Calculated properties

InTe (Fm-3m) by DFT (LDA) → V/N 28.2 Å³ per atom [measured: volume 29.22 Å³/atom (diffraction)]
LaB2O4Cl (P-1), at 4 GPa by MACE-MPA-0 (machine-learned potential) → V/N 13.2 Å³ per atom [measured: LaB2O4Cl (P-1) at ambient pressure: volume 13.53 Å³/atom (diffraction)]
Co3Pd2Ni2 (R3m, rhombohedral), +1.6% biaxial strain in the (0001) plane by PET-OMat-S (machine-learned potential) → V/N 12.6 Å³ per atom
defect stannite ZnIn2Se4 by DFT-PBEsol → V/N 26.5 Å³ per atom [measured: ZnIn2Se4 (I-4): volume 26.60 Å³/atom (diffraction)]